| compound | space group | case | functional | result | expt. |
|---|---|---|---|---|---|
| Mg2CdZn2Se5 | I-4m2 | +2.4% uniaxial strain along [100] | PET-MAD-S 1.6 (machine-learned potential) | volume 25.5 Å³ per atom | - |
| Fe3Ni2 | P-3m1, #164 | in the Al3Ni2 lattice | mBEEF | magnetic moment 2.14 μB per atom | unstrained Fe0.6Ni0.4 (alloy, Fm-3m): saturation moment per atom 1.673 μB (5 K, SQUID magnetometry) |